Task: estimate the vdW-DF3-opt2 result for SrIBr in Pnma.
Answer: volume per atom 32.6 Å³/atom

Task: estimate the r2SCAN+U result for Cr2UO6 in P-31m.
Answer: heat of formation -2.73 eV/atom

Q: What does r2SCAN+rVV10 give for Pd3S4Cl2 in C2/m?
A: The energy relative to competing phases is 18 meV per atom.

Measurements on Cs2AgInBr6 (Fm-3m) find an optical gap of 2.36 eV (powder, diffuse reflectance).
Q: What does HSEsol give for Cs2AgInBr6 in P4/mmm?
A: The calculated bandgap energy is 0.69 eV.

Q: What does r2SCAN+U give for Cs2K2Ni3F10 in I4/mmm?
A: The largest local moment is 1.74 Bohr magnetons, the saturation magnetisation μ_0M_s is 0.00 T and the energy change from FM to the most stable non-FM ordering is -58.7 meV per magnetic atom.

Task: estimate the r2SCAN result for Ti3Ru2Os3Be2 in R-3m.
Answer: crystal density 11.72 g/cm3, atomisation energy per atom 6.30 eV/atom and density of states at the Fermi level 0.65 per eV per atom

Q: What does r2SCAN+rVV10 give for CsKPd2F6 in Fm-3m?
A: The volume per atom is 15.9 Å³/atom.

Q: What does HSE06 give for arsenopyrite-type FeAsTe?
A: The calculated E_g (direct) is 0.48 eV.

Task: estimate the rev-vdW-DF2 result for Au4I3Cl in Imm2.
Answer: heat of formation -0.04 eV/atom

Q: What does PBE give for CaB2O4 in Cc?
A: The magnetic moment per atom is 0.00 Bohr magnetons per atom.

Q: What does r2SCAN give for GdIr4B4 in P42/n?
A: The crystal density is 13.99 g/cm3, the energy relative to competing phases is -46 meV per atom, the atomisation energy per atom is 6.98 eV/atom and the density of states at the Fermi level is 0.24 per eV per atom.

Task: estimate the r2SCAN result for Ba2OSe in P4/nmm.
Answer: magnetic moment per atom 0.00 Bohr magnetons per atom

Q: What does HSE06 give for ilmenite-type MgSnO3 in R-3?
A: The volume per atom is 11.2 Å³/atom.

Q: What does r2SCAN give for YScO3 in Pnma?
A: The shear modulus is 89 GPa and the Young's modulus is 230 GPa.

Q: What does r2SCAN give for CsBeAsO4 in F-43m?
A: The magnetic moment per atom is 0.00 Bohr magnetons per atom.

Q: What does r2SCAN give for Rb2U3O9 in Pmmm?
A: The crystal density is 6.94 g/cm3, the energy relative to competing phases is 34 meV per atom and the atomisation energy per atom is 6.29 eV/atom.

Q: What does r2SCAN+D4 give for (CNCl)4(CCl4) in I-4?
A: The heat of formation is 0.16 eV/atom.

Q: What does PBEsol against the same mixture give for HfCo3B2 in P6/mmm (compare: mixture)?
A: The energy above the competing phase assemblage at the GGA-PBEsol level is -108 meV per atom.

Task: estimate the r2SCAN+rVV10 result for Re2Se3S in P-1.
Answer: energy relative to competing phases 25 meV per atom and atomisation energy per atom 5.03 eV/atom

Task: estimate the PBE result for A15 Mo3Sn.
Answer: magnetic moment per atom 0.00 Bohr magnetons per atom

Q: What does r2SCAN give for Li4MgSn2S7 in Cc?
A: The volume per atom is 22.3 Å³/atom.

Q: What does PBE give for PbNb2S3 in P-6m2?
A: The heat of formation is -0.96 eV/atom.

Task: estimate the r2SCAN+rVV10 result for SrNi2O5 in C2/c.
Answer: heat of formation -1.58 eV/atom

Task: estimate the r2SCAN result for Hg2MnPt3Se6 in P-3m1.
Answer: volume per atom 21.4 Å³/atom

Q: What does r2SCAN give for VW4C4N in P3m1?
A: The crystal density is 13.95 g/cm3, the energy relative to competing phases is 65 meV per atom, the atomisation energy per atom is 7.53 eV/atom and the density of states at the Fermi level is 0.19 per eV per atom.

Task: estimate the PBE result for Fe2Be3Zn in P6_3/mmc.
Answer: heat of formation -0.11 eV/atom

Measurements on K2Pb2O3 (I213) find a volume of 21.31 Å³/atom (diffraction).
Task: estimate the PBE result for K2Pb2O3 in I2_13.
Answer: volume per atom 23.0 Å³/atom

Q: What does r2SCAN+rVV10 give for Zn2GaAsTe2 in Pmn2_1?
A: The calculated bandgap energy is 1.12 eV.

Task: estimate the r2SCAN result for Co2NiPd in P42/mmc.
Answer: heat of formation 0.04 eV/atom

As measured, Sr2Fe2O5 (Ima2) has a volume of 13.57 Å³/atom (diffraction).
Q: What does r2SCAN give for Sr2Fe2O5 in Pmc2_1?
A: The volume per atom is 13.5 Å³/atom.

Task: estimate the r2SCAN result for BaReO4Cl in I-4.
Answer: volume per atom 21.5 Å³/atom

Task: estimate the HSE06 result for Ba3Si2O7 in C2/m.
Answer: calculated bandgap energy 5.98 eV